{"compound": "AlNbO4", "space_group": "I-4m2", "method": "r²SCAN", "remark": "doubtful", "me* [m_0]": 0.57}
{"compound": "yttrium dodecaboride", "space_group": "Fm-3m, cubic", "system": "(001) slab, 3.7-Å-thick slab", "method": "GGA-PBEsol", "E_vac − EF [eV]": 5.9, "lab value": "YB12 (Fm-3m): work function 4.59 eV (298 K)"}
{"compound": "LiAuSn", "system": "thin (10-10)-oriented layer, around 8 Å in thickness", "method": "GGA-PBE", "lattice constant a [Å]": 4.743, "b [Å]": 6.145, "average nearest-neighbor distance [Å]": 2.830, "vertical height h between the lowest and highest atoms [Å]": 6.931}
{"compound": "LiNbO3-type lithium tantalate", "system": "(11-20) slab, 7.7-Å-thick slab", "method": "GGA-PBE", "remark": "doubtful: it includes the strain energy of another functional's geometry", "E_surf [J m⁻²]": 1.3}
{"compound": "Ge2N2O", "space_group": "Cm, monoclinic", "system": "neutral V_O defect, 30-atom simulation cell, with respect to the elemental phases", "method": "GGA-PBE", "defect formation energy [eV]": 3.1}
{"compound": "ordered Mg0.5Zn0.5Sn0.5Ge0.5O3", "space_group": "R3, rhombohedral", "system": "In_Mg defect, 1 out of 4", "method": "GGA-PBEsol", "substitution energy [eV]": 4.1}
{"compound": "NiFe", "space_group": "R-3m, rhombohedral", "system": "(10-10) slab, 5.8-Å-thick slab", "method": "GGA-PBE", "net magnetic moment μ [μB/atom]": 1.8}
{"compound": "Ga3Nb3N8", "space_group": "Pm", "system": "Zn substituting for Ga (site 2 of 3), 1 in 6", "method": "MACE-MPA-0 (machine-learned potential)", "substitution energy [eV]": 0.7}
{"compound": "ordered W0.5Mo0.5Si2", "system": "thin (100)-oriented layer, thickness ≈ 8 Å, indexed as {001} in the underlying tetragonal cell", "method": "GGA-PBE", "E_vac − EF [eV]": 4.5}
{"compound": "ordered PtPdGe0.5Sn0.5", "space_group": "Pmmm, orthorhombic", "method": "GGA-PBEsol", "density of electronic states g(E) within roughly 0.4 eV on either side of the Fermi level [states/eV per atom]": 0.290}
{"compound": "PtAu", "space_group": "R-3m, rhombohedral", "method": "GGA-PBEsol", "V/N [Å^3/atom]": 16}
{"compound": "Mg2PtO4", "space_group": "Imma, orthorhombic", "system": "Sb_Mg defect (4-fold site), 1 out of 8", "method": "LDA", "lattice constant a [Å]": 6.008, "b [Å]": 6.167, "cell parameter along the c axis [Å]": 8.482, "doped-site bond distance d_avg, averaged over the 4 nearest neighbours [Å]": 2.101, "ΔV/V (per-atom volumes) [%]": 4.288}
{"compound": "Ga6P5As", "space_group": "Cm", "system": "Si substituting for Ga (site 5 of 6), 1 in 18", "method": "PBE+D3(BJ)", "calculated largest spacing between adjacent energy levels near the Fermi level [eV]": 0.551, "calculated E_LUMO − E_HOMO [eV]": 0.000}
{"compound": "ZnFeTe2", "space_group": "P-3m1, trigonal", "method": "GGA-PBE", "density of electronic states g(E) within roughly 0.2 eV on either side of the Fermi level [states/eV per atom]": 0.325, "average vF [10⁵ m/s]": 4.539}
{"compound": "tungstenite (tungsten disulphide)", "space_group": "P63/mmc, hexagonal", "system": "neutral W_S defect, supercell size: 24 atoms, chemical potential limit: S-rich", "method": "SevenNet-0 (machine-learned potential)", "remark": "doubtful: it includes the strain energy of another functional's geometry", "defect formation energy [eV]": 7.5}
{"compound": "Ti2CN", "space_group": "R-3m, rhombohedral", "system": "(10-10) slab, 5.2-Å-thick slab", "method": "r²SCAN", "E_vac − EF [eV]": 4.0}
{"compound": "YAuSn", "space_group": "P63mc", "method": "GGA-PBE", "E_f [eV atom⁻¹]": -0.8}
{"compound": "wurtzite silicon carbide", "system": "N_C defect, 1 out of 18", "method": "HSE06", "remark": "doubtful", "net magnetic moment of the simulation cell (spin only) [Bohr magnetons]": 0.499, "maximum spin magnetic moment on a single atom [Bohr magnetons]": 0.013}
{"compound": "wurtzite zinc(II) oxide", "space_group": "P63mc, hexagonal", "system": "(10-10) slab, 11.4-Å-thick slab", "method": "PBE+D3", "VBM depth below vacuum [eV]": 5.8, "lab value": "ionisation energy 8 eV ((10-10) face)"}
{"compound": "magnesium nitride chloride", "space_group": "R-3m, rhombohedral", "system": "neutral Mg_i defect, 28-atom simulation cell, with respect to the elemental phases", "method": "PBE+D3(BJ)", "remark": "doubtful: it includes the strain energy of another functional's geometry", "defect formation energy [eV]": 7.0}
{"compound": "3R-niobium diselenide", "system": "2D slab, 4 layers thick", "method": "PBE+D3(BJ)", "average nearest-neighbor distance [Å]": 2.595, "vertical height h between the lowest and highest atoms [Å]": 22.09, "mean interlayer spacing ⟨d⟩ [Å]": 6.235}
{"compound": "α-molybdenum trichloride", "system": "2D slab, 1-layer-thick film", "method": "rev-vdW-DF2", "electron affinity (EA) [eV]": 5.1}
{"compound": "ordered AlAs0.5Sb0.5", "space_group": "P3m1, trigonal", "system": "neutral V_As defect (site 3 of 3), 48 atoms/cell", "method": "GGA-PBEsol", "mean radial shift ⟨Δr⟩ of the defect's first neighbours (negative if inward) [Å]": -0.413, "largest displacement of a host atom [Å]": 1.223}
{"compound": "ordered Sn0.5Ge0.5O2", "space_group": "P21/c, monoclinic", "system": "(010) slab, 7.0-Å-thick slab", "method": "PW91", "calculated bandgap [eV]": 1.9}